Simulation summary

crystal & space group & case & experimental value & functional & remark & result \\
\hline
rutile TiO$_2$ & - & biaxially strained by +2.25% in the (001) plane & unstrained TiO2 (P42/mnm): volume 10.39 Å³/atom (300 K, diffraction) & WC & - & volume 10.7 Å3/atom \\
HfSSe & P$\bar{3}$m1, trigonal & - & - & PBE+D3(BJ) & - & ΔE$_f$ -1.51 eV per atom \\
rock-salt CdO & - & external pressure of 12 GPa & CdO (Fm-3m) at ambient pressure: volume 12.94 Å³/atom (diffraction) & GGA-PBE & - & volume 12.6 Å3/atom \\
ZnCaO$_2$ & P3m1, trigonal & - & - & MACE-MPA-0 (machine-learned potential) & - & volume 15.2 Å3/atom \\
MgZn4O5 & I-4m2 & -3% biaxial strain in the (100) plane & - & GGA-PBE & - & CBM effective mass 0.19 m₀ \\
Cs2NaAlF6 & Fm-3m & - & - & HSE & - & theoretical E$_g$ (direct) 9.837 eV \\
SnGeSi & Imm2 & -1.6% biaxial strain in the (100) plane & - & GGA-PBE & - & near-Fermi-level density of states (DOS, window half-width ≈ 0.2 eV) 0.070 states/eV per atom; E(ε) − E(0) 5.167 meV atom⁻¹; average of the two in-plane principal stresses (tension taken as positive) -2.026 GPa \\
MnBr$_2$ & P4$_2$/mnm, tetragonal & - & - & vdW-DF-C09 & not the ground state & magnetic moment per atom 1.67 μB/atom \\
SiC & P-6m2 & - & SiC (α, P63mc): density 3.2 g/cm³ (ceramic, sintered) & GGA-PBEsol & - & density 3.715 g/cc; mean NN distance 2.081 angstrom; cell length a 2.846 angstrom; c-axis lattice parameter 2.555 angstrom; minimum Si–neighbor distance d$_{min}$ 2.081 angstrom \\
WO$_3$ & Pm$\bar{3}$m, cubic & - & WO3 (P21/c): smallest direct gap 3.5 eV (direct optical gap, photoelectrochemical) & BLYP & - & theoretical E$_g$ (direct) 1.549 eV \\
B2 AuZn & Pm$\bar{3}$m, cubic & - & - & GGA-PBEsol & - & near-Fermi-level density of states (DOS, window half-width ≈ 0.2 eV) 0.237 states/eV per atom; average electron speed at the Fermi level 14.54 10⁵ m/s \\
TiSiC$_2$ & P3m1, trigonal & - & - & r²SCAN & - & direction-averaged hole mass m$_h$ (harmonic mean) 0.667 m₀ \\